Computed values

r2SCAN meta-GGA gives orthorhombic HfFeP [Pnma] a cell volume per atom of 14.1 A^3/atom.

r2SCAN meta-GGA gives HfGe2 [Cmcm] a cell volume per atom of 17.8 A^3/atom. As measured, it has a volume of 18.03 Å³/atom (diffraction).

r2SCAN meta-GGA gives monoclinic Mg2Si2As3P [C2] a cell volume per atom of 22.7 A^3/atom.

r2SCAN+rVV10 gives a random alloy of Ge0.486Sr0.514Te [Fm-3m] a cell volume per atom of 33.1 A^3/atom.

r2SCAN meta-GGA predicts that BaGd2O4 [Pnma] has a cell volume per atom of 16.1 A^3/atom.

r2SCAN+U predicts that triclinic BaCrP2O7 [P-1] has a cell volume per atom of 13.2 A^3/atom. Measurements on it find a volume of 13.11 Å³/atom (diffraction).

r2SCAN meta-GGA gives a disordered solid solution of Sc0.5Zr0.5Au3 [Pmmn] a cell volume per atom of 18.1 A^3/atom.

r2SCAN meta-GGA gives a disordered solid solution of Y1.5Lu0.5O3 [Ia-3] a cell volume per atom of 14.7 A^3/atom.

r2SCAN meta-GGA gives a disordered solid solution of TiC0.5N0.5 [Fm-3m] a cell volume per atom of 9.8 A^3/atom.

r2SCAN meta-GGA predicts that a disordered solid solution of Sc0.625Y0.375VO4 [I4_1/amd] has a cell volume per atom of 12.3 A^3/atom.

r2SCAN+rVV10 predicts that monoclinic Sr6ZnN [C2/m] has a cell volume per atom of 39.4 A^3/atom.

r2SCAN meta-GGA predicts that a disordered solid solution of Lu1.75Gd0.25O3 [Ia-3] has a cell volume per atom of 14.1 A^3/atom.